Simulation summary

YAgOS [R-3m] / DFT-LDA / lowest zone-centre optic mode frequency (negative when imaginary): 84.45 cm⁻¹
TeZn [P3m1] / DFT (PBEsol) / V/N: 27.9 Å^3/atom [measured: TeZn (F-43m): volume = 28.22 Å³/atom (diffraction)]
FrBe2BO3F2 [R32], +2% biaxial strain in the (0001) plane, other dimensions held / DFT (PBEsol) / lowest zone-centre optic mode frequency (negative when imaginary): 58.50 cm⁻¹ / average ε_∞: 2.394 / n_∞ (orientational average): 1.547 / signed birefringence (n_ε − n_ω): -0.067
WMoRu2 [Pmmm] / PET-OMAD-S (machine-learned potential) / bulk modulus: 302 GPa
Ge4Si3Ti [Pm] / LAK / average DOS within approximately ±0.2 eV of the Fermi level: 0.229 states/eV per atom
BPSi2 [I-42d] / DFT (PBEsol) / lowest zone-centre optic mode frequency (negative when imaginary): 195.2 cm⁻¹
Br2I2Sn [C2/c], at 4.5 GPa / r2SCAN+D3(BJ) / a-axis lattice constant: 12.43 Å / lattice parameter b: 5.427 Å / unit-cell edge length c: 10.61 Å / D_calc: 5.521 g cm⁻³ / average distance from each atom to its closest neighbor: 2.534 Å / minimum distance from Br to its nearest neighbors: 2.462 Å [measured: Br2I2Sn (phase not stated) at ambient pressure: density = 3.631 g/cm³ (288 K)]
NaGeSb [P63mc] / hybrid DFT (HSE06) / theoretical minimum direct band gap: 0.983 eV / directional harmonic mean hole mass ⟨1/m_h*⟩⁻¹: 0.305 m0
BaPdGe3 [I4mm], at 0.5 GPa / DFT (r2SCAN) / V/N: 21.7 Å^3/atom
LiHfRhSi [F-43m] / DFT (PBEsol) (remark: without LO-TO splitting) / highest Γ-point phonon frequency: 433 cm⁻¹
La3NOS2 [C2/m] / DFT (PBEsol) / low-frequency dielectric constant: 18.3
Cd2Hg2MgTe5 [R3m] / DFT (r2SCAN) (remark: without LO-TO splitting) / highest Γ-point phonon frequency: 257 cm⁻¹
Ag2AuBaPt [I4mm] / rVV10 / average DOS within approximately ±0.2 eV of the Fermi level: 0.348 states/eV per atom
Ni6SnTa [P4/mmm] / DFT (PBEsol) / average DOS within approximately ±0.2 eV of the Fermi level: 0.574 states/eV per atom
AgGa3Sc2 [Pmm2] / DFT (r2SCAN) (remark: doubtful: two programs disagree under PBEsol) / minimum distance from Ga to its nearest neighbors: 2.511 Å
TiNb [Pm-3m] / DFT (r2SCAN) / a-axis lattice constant: 3.261 Å / D_calc: 6.743 g cm⁻³ / average distance from each atom to its closest neighbor: 2.824 Å